Task: estimate the DFT-r2SCAN result for ZnRhCe (Pnma) (remark: the magnetic order is undecided).
Answer: net magnetic moment μ 0.27 μ_B/atom

Task: estimate the DFT-r2SCAN result for Lu7Ni2Te2 (Imm2).
Answer: net magnetic moment μ 0.05 μ_B/atom

Q: What does r2SCAN+U give for Mn2F5 (P-1)?
A: The formation energy from the elements is -2.83 eV atom⁻¹.

Task: estimate the r2SCAN+U result for CrBaSiO4 (Pmn21).
Answer: formation energy from the elements -2.78 eV atom⁻¹

Measurements on CsPbBr3 (Pm-3m) find a volume of 40.45 Å³/atom (diffraction).
Q: What does HSEsol give for cubic CsPbBr3 (Pm-3m)?
A: The atomic volume is 40.6 A^3/atom.

Task: estimate the DFT-PBE result for Ir3Ge7 (Im-3m).
Answer: formation energy from the elements -0.26 eV atom⁻¹

Q: What does DFT-r2SCAN give for ReVCa2O6 (P21/c)?
A: The crystal density is 6.11 g/cm3, the signed distance to the hull of all other phases (positive above) is 29 meV/atom, the atomization energy per atom is 6.02 eV atom⁻¹ and the N(EF) is 0.09 per eV per atom.

Q: What does DFT-r2SCAN give for Pt2YLiP2 (P-3m1)?
A: The net magnetic moment μ is 0.00 μ_B/atom.

Q: What does r2SCAN+U+rVV10 give for Cu2CoO3 (Pmmn)?
A: The net magnetic moment μ is 0.00 μ_B/atom.

Measurements on FePO4 (P3121) find a density of 3.02 g/cm³ (α, trigonal).
Q: What does r2SCAN+U give for α-quartz-type FePO4 (P3121)?
A: The crystal density is 3.02 g/cm3.

Q: What does DFT-r2SCAN give for GaZn2TlTe4 (Ama2)?
A: The formation energy from the elements is -0.45 eV atom⁻¹.

Q: What does rev-vdW-DF2 give for TaCsCl6 (F-43m)?
A: The net magnetic moment μ is 0.00 μ_B/atom.

Q: What does r2SCAN+rVV10 give for Au2BaF4 (P4/mmm)?
A: The crystal density is 7.69 g/cm3, the signed distance to the hull of all other phases (positive above) is 106 meV/atom and the atomization energy per atom is 4.12 eV atom⁻¹.

Task: estimate the r2SCAN+rVV10 result for BaAgTeF (P4/nmm).
Answer: crystal density 6.65 g/cm3, signed distance to the hull of all other phases (positive above) -57 meV/atom and atomization energy per atom 4.41 eV atom⁻¹

Task: estimate the DFT-r2SCAN result for MgIn2S4 (I-4).
Answer: formation energy from the elements -1.01 eV atom⁻¹

Task: estimate the DFT-r2SCAN result for Cu2PbO4 (I41/a).
Answer: atomic volume 10.9 A^3/atom

Q: What does DFT-PBE give for SnTiO3 (R-3)?
A: The net magnetic moment μ is 0.00 μ_B/atom.

Q: What does r2SCAN+U give for Ba2FeVO5 (I4mm)?
A: The net magnetic moment μ is 0.33 μ_B/atom.

Q: What does DFT-PBE give for Au2MgSr (Fm-3m)?
A: The net magnetic moment μ is 0.00 μ_B/atom.

Q: What does DFT-HSE06 give for FeBaH8 (P4/nmm)?
A: The theoretical Eg is 3.86 eV.

Q: What does DFT-r2SCAN give for ZrTi3Ni12 (R-3m)?
A: The formation energy from the elements is -0.45 eV atom⁻¹.

Q: What does DFT-PBE give for Be2Ir (I4/mmm)?
A: The atomic volume is 10.2 A^3/atom.

Task: estimate the DFT-r2SCAN result for Mn4As3O (Pm).
Answer: atomic volume 16.5 A^3/atom

Task: estimate the r2SCAN+U result for Ti3Tl4F13 (P1).
Answer: formation energy from the elements -2.98 eV atom⁻¹